Simulation summary

formula	space group	case	method	remark	result	lab value
HgGaSbTe	R3m	-	r²SCAN+rVV10	without scattering by electrons	lattice thermal conductivity along a at 300 K by the Boltzmann equation in r2SCAN 2.21 W/(m K); lattice thermal conductivity along b at 300 K by the Boltzmann equation in r2SCAN 2.21 W/(m K); lattice thermal conductivity along c at 300 K by the Boltzmann equation in r2SCAN 1.23 W/(m K); mean lattice thermal conductivity with one isotope of each element at 300 K by the Boltzmann equation in r2SCAN 1.90 W/(m K); lattice thermal conductivity in its best direction at 300 K by the Boltzmann equation in r2SCAN 2.21 W/(m K)	-
orthorhombic Al8SiO14	Pmc21	-	HSE06	-	calculated least direct gap 5.12 eV	-
hexagonal DyFe4Be	P6/mmm	-	r2SCAN	-	volume 13.9 Å³ per atom	-
orthorhombic Ag2GeTeS2	Imm2	-	r2SCAN	-	volume 25.3 Å³ per atom	-
Al2SbP	R3m	-	r2SCAN	-	magnetic moment 0.00 μB per atom	-
rhombohedral Y3MnNi8	R3m	-	PBEsol	-	mean spin polarisation of a current that phonons alone scatter 15 %; largest spin polarisation along any direction of a current that phonons alone scatter 19 %; size of the mean spin polarisation of a current that phonons alone scatter 15 %; phonon-limited resistivity at 300 K along the best direction 32.60 μΩ cm	-
tetragonal Ni5Rh4	I4/mmm	(211) facet	LDA	-	surface energy 2.83 J/m²	-
SrCa3Sn4O12	Pm	-	r2SCAN	-	shear modulus 88 GPa; Young's modulus 223 GPa	-
orthorhombic BaSnS3	Pnma	-	Boltzmann equation in r²SCAN+rVV10	-	share of the lattice thermal conductivity that is tunnelling between modes at 300 K by the Boltzmann equation in r2SCAN 7.00 %; ratio of the best direction's lattice thermal conductivity to the worst's at 300 K by the Boltzmann equation in r2SCAN 1.81; lattice thermal conductivity in its worst direction at 300 K by the Boltzmann equation in r2SCAN 2.12 W/(m K); mean width of the phonons, as a share of their frequency, at 300 K by the Boltzmann equation in r2SCAN 2.20 %; mean lattice thermal conductivity at 300 K by the Boltzmann equation in r2SCAN 2.75 W/(m K)	-
La3CoZn	Pmc21	-	r2SCAN	-	magnetic moment 0.01 μB per atom	-
trigonal K2SnAs2S6	P-3	-	DD-r²SCANH with spin-orbit coupling	-	calculated band gap 2.41 eV	band gap 1.89 eV (powder, diffuse reflectance)
kesterite Cu2ZnGeS4	I-4	-	r²SCAN+rVV10	-	lattice thermal conductivity along a at 300 K by the Boltzmann equation in r2SCAN 9.24 W/(m K); lattice thermal conductivity along b at 300 K by the Boltzmann equation in r2SCAN 9.24 W/(m K); lattice thermal conductivity along c at 300 K by the Boltzmann equation in r2SCAN 9.13 W/(m K); free path beyond which half of the heat is carried at 300 K by the Boltzmann equation in r2SCAN 152.2 nm; mean lattice thermal conductivity with one isotope of each element at 300 K by the Boltzmann equation in r2SCAN 9.31 W/(m K); share of the heat-carrying phonons' scattering that is by four-phonon collisions at 300 K by the Boltzmann equation in r2SCAN 14.4 %	-